DFT results

Compound	Space group	System	expt.	Functional	Remark	Result
HfSi5N8	Pm	-	-	HSE06@PBE	-	calculated E_gap 4.4 eV
AuTe2Cl	Cmcm	+1% uniaxial strain along [100]	AuTe2Cl (Cmcm): a = 4.02, b = 11.867, c = 8.773 Å (diffraction, on the paper's own axes)	PBE	-	a-axis lattice constant 4.157 angstrom; length of lattice vector b 12.54 angstrom; lattice parameter c 8.722 angstrom; mass per unit volume 7.125 g/cm^3; average distance from each atom to its closest neighbor 2.854 angstrom; minimum first-shell coordination distance d_min of Cl 3.244 angstrom
rutile titania	P4_2/mnm	+2.4% uniaxial strain parallel to [001]	-	Buckingham (force field)	-	energy difference ΔE with respect to the unstrained lattice 6.448 meV/atom; uniaxial tensile stress (negative in compression) 8.461 GPa
SnHfO4	P2_1/m	P21/m chemical order, 40% hetero-pairs	-	LDA	-	formation energy per atom -3.0 eV atom⁻¹
AlGa5As6	Cm	-	-	PBEsol	-	⟨d_NN⟩ (As site, 4-fold coordination) 2.454 angstrom
RuCu2Ni	P4/mmm	-	-	PBE	without LO-TO splitting	top zone-centre optical mode 245 cm⁻¹
Hg2SSe	P-4m2	-	-	PET-MAD-S 1.6 (machine-learned potential)	-	wavenumber of the lowest-lying optical phonon at the Brillouin zone centre (negative if imaginary) 24.70 cm⁻¹
Al2NiHf	I4/mmm	P = 4.5 GPa	-	RPBE	-	DOS within ~0.2 eV of E_F 0.653 states/eV per atom